Calculated properties

Bi₂S in P-3m1, No. 164 by r²SCAN+D3(BJ)-ATM+SOC => computed Eg 0.0 eV
Li₈GeO₆ in P6₃cm, No. 185 by DFT-PBEsol => electron band mass 0.61 mₑ
HfGe4SiN8 in R3m, +1.6% biaxial strain in the (10-10) plane by HSE06@PBE => computed minimum direct band gap 2.836 eV
C1b MnAuSb by DFT-r2SCAN (remark: not the ground state) => electronic density of states near the Fermi level (within about 0.2 eV) 0.260 states/eV per atom, ⟨vF⟩ 5.366 10⁵ m/s, spin polarisation near the Fermi level -17.64 %, largest on-site spin moment 4.378 μB; vs expt.: ordered moment 4.2 μB (for Mn)
epsilon-titanium(II) hydride in I4/mmm, No. 139, biaxial ε∥ = -1%, (110) plane by WC => electronic density of states near the Fermi level (within about 0.2 eV) 0.336 states/eV per atom, ⟨vF⟩ 2.625 10⁵ m/s
Co₅Ag₆Cu in P3m1, No. 156, biaxial ε∥ = -2.4%, (10-10) plane by EAM (force field) => ΔE vs. the undeformed cell 10.72 meV/atom, average of the two in-plane principal stresses (tension taken as positive) -5.076 GPa
V₃S₄Se₂ in P-3m1, No. 164, uniaxial strain ∥ [11-20]: +1.5% by DFT (LDA) (remark: doubtful) => total magnetic moment per atom 0.0 Bohr magnetons per atom
Zn₃S₂Se in P3m1, No. 156 by Stillinger-Weber (force field) => frequency of the lowest Γ-point optical mode (negative values denote imaginary frequencies) 78.97 cm-1